| Crystal | Symmetry | Case | Method | Remark | Average volume per atom [Å³/atom] | experimental value |
|---|---|---|---|---|---|---|
| 4H-ZnS | P63mc | -1.2% uniaxial strain along [11-20] | LDA | - | 19 | unstrained ZnS (4-layer polytype, P63mc): volume 19.81 Å³/atom (diffraction) |
| Ti3GaB4 | Pmmm | - | PBEsol | - | 10 | - |
| Mg3PbSe4 | #121 | - | r²SCAN | - | 29 | - |
| At2Mg | #137 | - | HSE06+D3 | - | 45 | - |
| AlAu4Zn2 | #139 | - | vdW-DF-cx | doubtful: it relaxed to a cell whose proportions differ from the given one's by over 8% | 17 | - |
| ordered Ba0.5Sr0.5Cl2 | #129 | (2+2) SL | LDA | - | 28 | - |
| CaCuIrLa | #38 | - | AM05 | - | 23 | - |
| Ti2Ge5C7 | R3m | +1.2% biaxial strain in the (0001) plane | GFN1-xTB (tight binding) | - | 12 | - |
| ordered Si0.5Ge0.5 | #187 | at 3 GPa | M06-SX | - | 20 | - |
| ordered Au4Sn0.5Si0.5 | #111 | - | HSE06 | - | 20 | - |
| bismuth orthoniobate | #15 | ε_biax = +1% in the (001) plane | LC-ωPBE | - | 13 | unstrained BiNbO4 (P-1): volume 13.55 Å³/atom (diffraction) |
| Cd4Hg2Se4TeS | Cm | - | HSE12 | - | 29 | - |
| CuSi | #71 | - | HSE06 | - | 14 | - |
| Al5MoPtTi | #25 | - | r²SCAN | - | 15 | - |
| B2O4SSeY2 | #8 | - | SevenNet-l3i5 (machine-learned potential) | - | 19 | - |
| AuAgCl6 | R-3 | - | WC | - | 22 | - |
| MgS6Zn5 | #156 | - | r²SCAN | - | 20 | - |
| Ti4Mo | C2/m | - | optB86b-vdW | - | 16 | - |
| magnesium metastannate | #38 | - | rigid-ion Morse (force field) | doubtful: it relaxed to a cell whose proportions differ from the given one's by over 8% | 17 | - |
| Ag3AuSe2 | #155 | uniaxial strain ∥ [11-20]: +1% | PET-MAD-S 1.6 (machine-learned potential) | - | 22 | unstrained Ag3AuSe2 (I4132): volume 20.52 Å³/atom (diffraction) |
| HfMnSb2 | #164 | - | HSE06 | - | 24 | - |
| La2SnPbO2 | P4mm | - | HISS | - | 24 | - |
| IrSiY2 | #38 | - | r2SCAN+SOC | - | 22 | - |
| AgBrCl3Ga | #1 | - | r²SCAN | - | 30 | - |